DFT results

PBE+U predicts that monoclinic nickel tungsten oxide [P2/c] has a Ni spin magnetic moment ms of 1.73 μB. Experiment gives NiWO4 (P2/c) an ordered moment of 2.25 μB (for Ni, by neutron diffraction, on a single crystal). DFT (r2SCAN) predicts that orthorhombic lithium nickel phosphate [Pnma] has a Ni spin magnetic moment ms of 1.67 μB. When it is measured, the ordered moment is 2.2 μB (olivine, for Ni).